Simulation summary

crystal, symmetry, case, functional, remark, result, experiment
MgCdSi2P4, I-4, -, DFT (r2SCAN), -, V/N 21.0 Å^3/atom, -
ZrMo2N, P4/nmm, -, LAK, -, D(E) averaged from about 0.2 eV below to about 0.2 eV above E_F 0.482 states/eV per atom, -
MgRh5, R32, -, HISS, -, lowest ω_opt(Γ) (< 0 if imaginary) -105.8 cm⁻¹, -
IrRhPt10, C2/m, -, DFT (PBEsol), -, V/N 14.8 Å^3/atom, -
GaBP2, P-4m2, +1% uniaxial strain along [001], MN12-SX, -, computed E_g 1.00 eV, -
Y6C3Se2S, C2/m, at 1.5 GPa, hybrid DFT (HSE06), -, computed minimum direct band gap 0.771 eV, -
KInTe2, I-4m2, -, DFT (r2SCAN), -, V/N 36.8 Å^3/atom, KInTe2 (I4/mcm): volume 33.53 Å³/atom (diffraction)
H4ZnO2Br2, C2/m, -, DFT (PBEsol), without LO-TO splitting, highest optical phonon frequency at Γ 3394 cm⁻¹, -
Sn2Pb3S3Se2, R-3m, -, PET-MAD-S 1.6 (machine-learned potential), -, bulk elastic modulus 52 GPa, -
Mg3Cu2Se5, R-3m, -, hybrid DFT (HSE06), -, V/N 19.1 Å^3/atom, -
MgCd4S2Se3, R3m, -, DFT (r2SCAN), -, lowest ω_opt(Γ) (< 0 if imaginary) 25.46 cm⁻¹; ε_∞ (isotropic average) 5.655; static refractive index n(0) averaged over directions 2.378, -
Y2ZnIn, Fm-3m, +1.5% biaxial strain in the (110) plane, vdW-DF-cx, -, D(E) averaged from about 0.2 eV below to about 0.2 eV above E_F 0.759 states/eV per atom; average electron speed at the Fermi level 3.152 10⁵ m/s, -
ZnInAlSe2S2, C2, -, MS1, -, formation energy -0.81 eV/atom, -
Ba2Tl2O5, Ima2, +1.2% biaxial strain in the (001) plane, hybrid DFT (HSE06), -, V/N 18.3 Å^3/atom, unstrained Ba2Tl2O5 (Pnma): volume 18.17 Å³/atom (diffraction)
NaLiO2, P-6m2, -, DFT (r2SCAN), -, computed E_g 2.26 eV, -
NaAg2InCl6, R3, -4.5% biaxial strain in the (0001) plane, r2SCAN+D3(BJ), -, lowest ω_opt(Γ) (< 0 if imaginary) 44.16 cm⁻¹; ε_∞ (isotropic average) 3.477; static refractive index n(0) averaged over directions 1.865, -
V2CGe, R3m, -, SevenNet-0 (machine-learned potential), -, formation energy -0.54 eV/atom, -
HfCo2B2, I4/mmm, -, GAM, -, V/N 9.8 Å^3/atom, -
Sr2P2O7, C2/m, +3.38% shear strain between [001] and [010], DFT (r2SCAN), -, E(ε) − E(0) 1.601 meV per atom; τ 1.031 GPa, -
MoIr5Al4, P4/mmm, -, PET-OMAD-S (machine-learned potential), -, Hill shear modulus 122.6 GPa; isotropic Young's modulus in the Voigt–Reuss–Hill (VRH) scheme 315.4 GPa; C11 436.4 GPa; C12 127.0 GPa; C13 199.6 GPa; C33 296.9 GPa, -
γ-FeSi2, -, +2.4% biaxial strain in the (001) plane, MS-PBEl, -, "D(E) averaged from about 0.2 eV below to about 0.2 eV above E_F 0.859 states/eV per atom; average electron speed at the Fermi level 4.141 10⁵ m/s; E(ε) − E(0) 6.259 meV per atom; average in-plane normal stress (+ tensile, − compressive) 3.611 GPa", -
MgPbHg2S4, I-42m, -, WC, doubtful: it includes the strain energy of another functional's geometry, formation energy -0.50 eV/atom, -
LiRh6Si4, P-6m2, -, BLYP, -, formation energy -0.66 eV/atom, -
Co3NiRu4, Im-3m, on the lattice of Co3NiMn4, hybrid DFT (HSE06), doubtful, lowest ω_opt(Γ) (< 0 if imaginary) 70.61 cm⁻¹, -
LaAuO3, Ama2, -, DFT-LDA, -, formation energy -2.25 eV/atom, -
RbAlSbH, R3m, -, PET-MAD-S 1.6 (machine-learned potential), without LO-TO splitting, highest optical phonon frequency at Γ 1600 cm⁻¹, -
MoZr3STe7, P3m1, -, r2SCAN+rVV10, -, V/N 28.3 Å^3/atom, -
LaIrZn, P-6m2, -, HSEsol, -, V/N 21.3 Å^3/atom, -
Pt5InAs, P4/mmm, -, TM, -, D(E) averaged from about 0.2 eV below to about 0.2 eV above E_F 0.158 states/eV per atom, -
MnGeAl, P4/nmm, on the lattice of MnCoAl, HSE12, -, D(E) averaged from about 0.2 eV below to about 0.2 eV above E_F 0.247 states/eV per atom, -
Pt2CuAl, P4/mmm, -, DFT (PBEsol), -, formation energy -0.71 eV/atom, -
ZrCoNiZn, F-43m, -, MACE-MPA-0 (machine-learned potential), -, formation energy -0.31 eV/atom, -